Simulation summary

| formula | space group | case | measured | functional | remark | volume [Å³ per atom] |
|---|---|---|---|---|---|---|
| antifluorite dimagnesium carbide | - | - | - | PBEsol | - | 13 |
| Ni4CuAl3 | P4/mmm | - | - | PBEsol | - | 11 |
| CaPbCdO2Br2 | Cm | - | - | r2SCAN | - | 22 |
| K2SnHfSe4 | P2/m | - | - | r²SCAN+SOC | - | 28 |
| Sr2ScBiO6 | I4/m | - | - | PBEsol | - | 14 |
| MnIn | Pm-3m | - | - | OFR2 | not the ground state | 18 |
| CaZnTa2N2O4 | I-42m | - | - | PBEsol | - | 12 |
| Ag2LiSbTe4 | I-42m | - | - | r²SCAN+SOC | - | 33 |
| TiIrRhCu | Pmmm | - | - | SOGGA11 | - | 14 |
| 2H-silicon | - | (11-20) biaxial strain, ε = -2% | unstrained Si (Fd-3m): volume = 20.02 Å³/atom (diffraction) | SCAN | - | 19 |
| CdZn4Se4Te | Imm2 | at 1.5 GPa | - | PBEsol | - | 24 |
| rocksalt mercury selenide | Fm-3m | - | HgSe (F-43m): volume = 28.07 Å³/atom (diffraction) | PBEsol | - | 23 |
| TiIrRuSn | I-4m2 | - | - | r2SCAN | - | 16 |
| Hf6PtAl2 | P-62m | - | - | vdW-DF-cx | - | 20 |
| Pt3Hg2 | P-3m1 | - | - | HISS | - | 17 |
| AlGa2B6 | R-3m | - | - | r²SCAN-L | - | 9 |